Simulation summary

HSEsol run on La3Au3Bi2SbH3 (space group R3) finished: calculated bandgap energy = 0.47 eV
PBEsol+DMFT run on YCo4Ga (space group No. 216) finished: calculated bandgap energy = 0.00 eV
GFN1-xTB (tight binding) run on BN (space group No. 194), starting prototype: NiAs finished: calculated bandgap energy = 0.00 eV [expt.: BN (h-BN, P63/mmc): band gap 6.1 eV]
SCAN0 run on rhombohedral BaTiO3 finished: calculated bandgap energy = 4.85 eV [expt.: BaTiO3 (P4mm): band gap 3.2 eV (undoped)]
HISS run on Zr2GaSb3 (space group No. 115) finished: calculated bandgap energy = 0.00 eV
r²SCAN run on HfTaIr2 (space group Pm) finished: calculated bandgap energy = 0.00 eV
PBEsol run on LaAg2Zn (space group No. 166), fixed SrAg2Zn cell finished: calculated bandgap energy = 0.00 eV
B1WC run on TlAl3P4 (space group No. 156) finished: calculated bandgap energy = 1.66 eV
HSE06 run on rock-salt TiC (space group Fm-3m), -1% uniaxial strain along [111] finished: calculated bandgap energy = 0.00 eV
DD-PBE0 run on Cs2NaAsCl6 (space group Fm-3m) finished: calculated bandgap energy = 5.12 eV
HSE06 run on Ag3Cu (space group P63/mmc) finished: calculated bandgap energy = 0.00 eV
r²SCAN run on CaRhSi3 (space group No. 107), fixed CaRhGe3 cell finished: calculated bandgap energy = 0.00 eV
HSE06 run on Cr2InB (space group P63/mmc) finished: calculated bandgap energy = 0.00 eV
HSE06 run on cubic Hf3N4 (space group No. 220) finished: calculated bandgap energy = 1.93 eV [expt.: band gap 2.05 eV (soft X-ray absorption and emission spectroscopy)]
HSE03 run on LaAg4In (space group No. 65) finished: calculated bandgap energy = 0.00 eV
LDA (VWN) run on full-Heusler VNi2Sn finished: calculated bandgap energy = 0.00 eV